At the PBE level, a (100)-oriented AlAs<sub>3</sub>Ga<sub>2</sub> surface (Imm2, #44) (6.1 Å film) shows a conduction band minimum below the vacuum level of 4.8 eV.
According to LDA, B<sub>2</sub>NP (R3m, #160) (remark: doubtful: it includes the strain energy of another functional's geometry) has a formation energy of -0.4 eV atom⁻¹.
According to MACE-MPA-0+D3(BJ) (machine-learned potential), a (100)-oriented MgO<sub>2</sub>Sn surface (P4/nmm, #129) (9.3 Å film) has a specific surface energy of 0.9 J/m2.
At the SevenNet-l3i5+D3(BJ) (machine-learned potential) level, Si2SeS3 (C2) shows a polycrystalline shear modulus in the Voigt-Reuss-Hill approximation of 18.69 GPa, a Young's modulus E in the Hill approximation of 45.87 GPa, a highest phonon frequency at q = 0 for the cell used in the calculation of 513.6 1/cm, an E<sub>mix</sub> (ref. SiS<sub>2</sub> and SiSe<sub>2</sub>, both I-42d) of 5.303 meV per atom, a Poisson's ratio (Voigt–Reuss–Hill average) of 0.227 and a polycrystalline longitudinal sound velocity of 4.286 km s⁻¹.
At the PBEsol level, MnP-type PdSi shows a V/N of 15 Å3/atom. As measured, PdSi (Pnma) has a volume of 14.65 Å³/atom (diffraction).
According to rVV10, F<sub>O</sub> (site 1 of 3) in ordered Ge<sub>0.25</sub>Si<sub>0.75</sub>O<sub>2</sub> (Cmmm, #65) (1 in 16) has a calculated width of the largest electronic gap close to E<sub>F</sub> of 2.694 eV and a calculated electronic gap between occupied and empty levels of 0.000 eV.
According to PBE+D3(BJ), a two-dimensional crystal of Bi<sub>5</sub>SbTe<sub>9</sub> (Cm, #8) (2 layers) has a conduction band minimum below the vacuum level of 4.4 eV.
At the PBE level, C substituting for Ge (site 4 of 4) in Ge2STe (Cm) (1 in 16) (remark: doubtful: it includes the strain energy of another functional's geometry) shows a substitution energy E<sub>sub</sub> of 4.2 eV.
At the AM05 level, Fe (I4/mmm, #139) shows an average DOS within approximately ±0.4 eV of the Fermi level of 1.376 states/eV per atom and a maximum local spin moment of 1.523 μ_B. Experiment gives Fe (γ, Fm-3m) an ordered moment of 0.7 μB (for Fe, neutron diffraction).
According to LDA, a (100)-oriented ordered NiGe<sub>0.5</sub>Si<sub>0.5</sub> surface (P2<sub>1</sub>, #4) (9.1 Å film) has a workfunction of 4.9 eV.
According to PBE, Pd<sub>Cu</sub> in cubic Laves phase Be<sub>2</sub>Cu (12.5% Pd) has an average DOS within approximately ±0.4 eV of the Fermi level of 0.173 states/eV per atom.
According to PBE, a (10-10)-oriented Hf<sub>2</sub>N<sub>3</sub>Nb surface (P-3m1, #164) (5.5 Å film) has a workfunction of 4.1 eV.
According to PBEsol, a (110)-oriented rocksalt MgSe surface (5.8 Å film) has a workfunction of 4.6 eV.
According to HSE06+D3(BJ), the (001) surface of CsI (Fm-3m) (7.8 Å film) has an ionization potential of 6.1 eV. In the lab, CsI (Pm-3m) shows an ionisation energy of 6.45 eV (photoelectric threshold).
According to PBEsol, neutral V<sub>Ge</sub> in Ge<sub>2</sub>Si<sub>4</sub>W<sub>3</sub> (I4/mmm, #139) (36-atom cell, from the pure elements) (remark: doubtful: it includes the strain energy of another functional's geometry) has an energy of formation of 2.2 eV.
At the r2SCAN level, a (11-20)-oriented Br<sub>2</sub>PRbTi surface (P-6m2, #187) (4.2 Å film) (remark: doubtful: it includes the strain energy of another functional's geometry) shows a specific surface energy of 0.2 J/m2.
According to SCAN, H2NiO2 (P-3m1) (under +0.75% of biaxial strain in the (0001) plane) has a maximum local spin moment of 1.725 μ_B. Measurements on unstrained H2NiO2 (beta, brucite type, P-3m1) find an ordered moment of 2 μB (powder, for Ni, neutron diffraction).
According to LDA, CInMgZr (P-6m2, #187) has an average DOS within approximately ±0.4 eV of the Fermi level of 0.291 states/eV per atom.
According to LDA, neutral V<sub>Ti</sub> (next to 3 C and 3 N) in CNTi<sub>2</sub> (P-3m1, #164) (48-atom cell, from the pure elements) (remark: doubtful: it includes the strain energy of another functional's geometry) has an energy of formation of 7.0 eV.
At the r2SCAN level, the (11-20) surface of Ta6C2N (P312) (8.1 Å film) shows an average DOS within approximately ±0.2 eV of the Fermi level of 0.546 states/eV per atom.
According to PBEsol, a two-dimensional crystal of ClFY<sub>2</sub> (remark: doubtful: it includes the strain energy of another functional's geometry) has an E<sub>mix</sub> (reference: YCl and YF sheets of the same type) of -29.82 meV per atom.
According to PBE, a (11-20)-oriented LaLuO<sub>3</sub> surface (P3m1, #156) (3.8 Å film) has an average nearest-neighbor distance ⟨d<sub>NN</sub>⟩ of 2.145 Å, a vertical distance between the film's topmost and bottommost nuclei of 2.624 Å and a closest atom–atom distance of 2.098 Å.
According to LDA, a (10-10)-oriented wurtzite MgTe surface (P6<sub>3</sub>mc, #186) (4.0 Å film) has an ionization potential of 6.0 eV.
According to vdW-DF-C09, a (10-11)-oriented hcp Y surface (P6<sub>3</sub>/mmc, #194) (8.2 Å film) has a workfunction of 2.5 eV. In experiments on Y (P63/mmc), the work function is 3.1 eV (photoelectric measurement).
At the LDA level, the (10-10) surface of TiO (P-62m) (7.1 Å film) shows a specific surface energy of 2.4 J/m2.
At the PBEsol level, a (110)-oriented gamma-ClCu surface (9.4 Å film) shows a conduction band minimum below the vacuum level of 4.2 eV.
At the PBEsol level, InO<sub>3</sub>Sc (R32, #155) shows a lattice parameter a of 5.408 Å, a c lattice constant of 14.47 Å, a density ρ of 5.649 g/cc, an average nearest-neighbor distance ⟨d<sub>NN</sub>⟩ of 2.096 Å and an avg. distance from Sc to its 6 NNs of 2.129 Å.
At the PBE level, Ge<sub>2</sub>Ni<sub>3</sub>PdSi<sub>2</sub> (Pm, #6) shows a bulk modulus K of 143 GPa.
At the rev-vdW-DF2 level, neutral V<sub>Te</sub> (site 3 of 8) in NbTe<sub>8</sub>W<sub>3</sub> (Pm, #6) (24-atom cell, from the pure elements) shows an energy of formation of 2.8 eV.
At the CHGNet 0.3.0 (machine-learned potential) level, a (110)-oriented Al<sub>2</sub>CoNi surface (P4/mmm, #123) (8.0 Å film) shows a specific surface energy of 1.2 J/m2.
According to r2SCAN+rVV10, AlCr<sub>4</sub>CuS<sub>8</sub> (I-4m2, #119) has a maximum local spin moment of 2.758 μ_B. In experiments on AlCr4CuS8 (orthorhombic distorted breathing pyrochlore, Imm2), the ordered moment is 2.2 μB (for Cr, 2 K, powder neutron diffraction).
At the HSE06@PBE level, a (11-20)-oriented PbSSeSn surface (R3m, #160) (4.3 Å film) shows a calculated minimum direct band gap of 2.095 eV.